Measurements on FePt3 (Pm-3m) find a volume of 14.42 Å³/atom (diffraction). According to r²SCAN, L12 FePt3 (space group Pm-3m, cubic) (remark: not the ground state) has a V/N of 15 A^3/atom. Experiment gives MoB2 (phase not stated) a Debye temperature of 534 K (calorimetric, low temperature, acoustic modes only convention, low-temperature heat capacity). At the MACE-MPA-0 (machine-learned potential) level, MoB2 (space group I41/amd, tetragonal) shows a second-order elastic constant C44 of 150.0 GPa, a Poisson's ratio (Hill) of 0.301, a polycrystalline P-wave velocity of 8.127 km/s, a transverse wave speed cT in a polycrystalline solid of 4.337 km/s and a Debye temperature from elastic wave velocities of 701.7 K. According to MN15-L, GaAl4As5 (space group I-4) (remark: doubtful) has an effective mass of electrons of 0.32 m0. At the r²SCAN+D3(BJ) level, In2Ga2Te5S (space group Cm, monoclinic) shows a mh* (harmonic average over directions) of 0.506 m0, a highest zone-center phonon frequency of the computed cell of 255.2 cm^-1 and an enthalpy of mixing ΔH_mix from the Cmc21 end members InGaS3 and InGaTe3 of 43.31 meV atom⁻¹. According to HSE12s, Mg2BeHgZn2Te6 (space group C2) has a polycrystalline P-wave velocity of 3.683 km/s, a transverse wave speed cT in a polycrystalline solid of 1.958 km/s and a Debye temperature from elastic wave velocities of 209.2 K. At the BEEF-vdW level, Mg2InHf3Ir6 (space group Immm) shows a ΔEf of -0.8 eV/atom. According to PET-OMat-S (machine-learned potential), Au3Ag2Sn (space group R32, rhombohedral) has a V/N of 19 A^3/atom. At the r²SCAN level, RuCu2Al (space group F-43m) shows a lattice constant a of 5.856 Å, a ρ_calc of 8.439 g/cm3 and a mean NN distance of 2.536 Å. According to PBEsol, AgCuF6 (space group R-3, rhombohedral) (biaxially strained by +2.4% in the (11-20) plane, cell otherwise fixed) (remark: doubtful: two programs disagree under PBEsol) has a strain energy Es of 4.081 meV atom⁻¹. According to TPSSh, PbTi2O5 (space group Pmmn, orthorhombic) (at a pressure of 3 GPa) has a calculated direct gap Eg,dir of 3.047 eV. At the HSE06 level, Mg4Sc4ZnNi (space group Cmmm) (remark: without LO-TO splitting) shows a highest optical phonon frequency at Γ of 267 cm^-1. At the WC level, CaPbSO6 (space group P312, trigonal) (remark: without LO-TO splitting) shows a highest optical phonon frequency at Γ of 678 cm^-1. According to HSE06, In4AlSb5 (space group I-4, tetragonal) has a calculated E_gap of 0.6 eV. At the WC level, RbTcF6 (space group Fm-3m) (+3% biaxial strain in the (110) plane) (remark: doubtful: the average over energy may be far from the value at the Fermi level itself, and can even change the other way) shows a D(E) averaged from about 0.2 eV below to about 0.2 eV above EF of 2.088 states/eV per atom. At the optB86b-vdW level, Sb2S2Se (space group R-3m) shows a ΔEf of -0.3 eV/atom. According to PET-MAD-S 1.6+D3(BJ) (machine-learned potential), Ca3SeC3 (space group Cmmm, orthorhombic) has a bulk modulus B of 59 GPa. According to HSE06, BeMgGe2As4 (space group I-42m, tetragonal) has a calculated E_gap of 0.4 eV. At the HSE06 level, Sr2ScSbO6 (space group R-3, rhombohedral) shows a ΔEf of -2.8 eV/atom. When PbF2 (Fm-3m) is measured, the band gap is 5.84 eV (298 K, reflectance). At the RS-DDH level, PbF2 (space group Fm-3m) shows a calculated E_gap of 6.8 eV. According to PBEsol, VRh3 (space group Pm-3m, cubic) has a D(E) averaged from about 0.2 eV below to about 0.2 eV above EF of 0.589 states/eV per atom, an average Fermi velocity of 4.853 10⁵ m/s, a VRH shear modulus G of 178.5 GPa, an E_VRH of 443.7 GPa, a second-order elastic constant C11 of 462.0 GPa and a second-order elastic constant C12 of 200.5 GPa. According to MACE-MPA-0 (machine-learned potential), Li4Se3S (space group P3m1) (remark: without LO-TO splitting) has a highest optical phonon frequency at Γ of 312 cm^-1. At the rVV10 level, WMo2S4Te2 (space group Cm) (+1% uniaxial strain along [010]) shows a lattice constant a of 13.36 Å, a cell length b of 3.372 Å, a lattice parameter c of 10.29 Å, a ρ_calc of 6.571 g/cm3, a mean NN distance of 2.501 Å and a smallest first-neighbour distance of sulfur of 2.413 Å. At the r²SCAN level, CaEu2La3Zn3In3 (space group Imm2, orthorhombic) shows a ΔEf of -0.5 eV/atom. According to r²SCAN+D3(BJ)-ATM, HfZrZnIn (space group I4/mmm, tetragonal) (at a pressure of 5 GPa) has a V/N of 19 A^3/atom.